First-principles data

Calculations on SrMn2O4 (strontium manganese oxide) (space group No. 15) (+1% uniaxial strain along [100]) with PET-OMat-S (machine-learned potential) yield a volume per atom of 13.3 Å^3/atom.
Calculations on TiNiSi4 (titanium nickel silicide) (space group No. 22) with LDA yield an electronic density of states near the Fermi level (within about 0.2 eV) of 0.604 states/eV per atom.
With rVV10, we obtain for rock-salt ZrN (space group Fm-3m) an electronic density of states near the Fermi level (within about 0.2 eV) of 0.346 states/eV per atom, a Fermi velocity averaged over the Fermi surface of 9.876 10⁵ m/s, a Hill-averaged shear modulus GH of 141.1 GPa, an aggregate Young's modulus Y (VRH) of 354.4 GPa, a C11 of 501.2 GPa and a C12 of 112.0 GPa. In experiments on ZrN (Fm-3m), the shear modulus is 159 GPa (NaCl type), the Young's modulus is 510 GPa (fcc), the C11 is 471 GPa (rock salt) and the C12 is 88 GPa (295 K, neutron scattering).
Calculations on Cs2MnS2 (cesium manganese sulfide) (space group No. 72) (+1.5% uniaxial strain along [001]) with PBEsol yield a d_max from Cs to its first coordination shell of 4.012 Å and a mean strain normal to the load axis of -0.386 %.
With r2SCAN, we obtain for CoPd2Si6 (space group Immm) (at 2.5 GPa) a volume per atom of 14.4 Å^3/atom.
With PBE, we obtain for α-LiSiNO (-2.4% uniaxial strain along [010]) a conduction-band effective mass of 0.49 m₀.
Calculations on α-platinum dioxide (space group No. 186) (-2% uniaxial strain along [1-100]) with PBE+D3(BJ) yield a mean strain normal to the load axis of 0.666 %.
With PBEsol, we obtain for Zn4ZrSb2As2 (space group P4/mmm) a volume per atom of 21.8 Å^3/atom.
Calculations on BaGeF6 (space group R-3m) (+0.8% biaxial strain in the (0001) plane) with PBE yield a (0001) out-of-plane strain of -0.425 %.
Calculations on NbSbO5 (space group No. 9) with SevenNet-l3i5 (machine-learned potential) yield a ΔEf of -1.90 eV atom⁻¹.
With PBE+D3, we obtain for Bi3SbSeTe5 (space group No. 8) (remark: doubtful: it includes the strain energy of another functional's geometry) a ΔEf of -0.23 eV atom⁻¹.
With PET-OMat-S (machine-learned potential), we obtain for HfWN2 (space group P3m1) a ΔEf of -0.62 eV atom⁻¹.
With PBE, we obtain for Hf2ZrWC4 (hafnium zirconium tungsten carbide) (space group No. 12) (-0.5% biaxial strain in the (100) plane) a volume per atom of 11.9 Å^3/atom.
Calculations on ZrTiH2 (space group Pmmm) (+3% uniaxial strain along [010]) with AM05 yield an electronic density of states near the Fermi level (within about 0.2 eV) of 0.591 states/eV per atom, a Fermi velocity averaged over the Fermi surface of 2.813 10⁵ m/s, an energy relative to the unstrained structure of 4.182 meV per atom and a uniaxial stress (tension positive) of 3.498 GPa.
With PBE, we obtain for cubic Laves phase Ir2Sc (+0.8% biaxial strain in the (110) plane) an electronic density of states near the Fermi level (within about 0.2 eV) of 0.681 states/eV per atom, an energy relative to the unstrained structure of 2.575 meV per atom and a mean in-plane normal stress in the tension-positive convention of 3.064 GPa.
With SCAN, we obtain for ordered TiCoGe0.5Si0.5 (space group No. 174) (+3% uniaxial strain along [0001]) a calculated band-gap energy of 0.00 eV.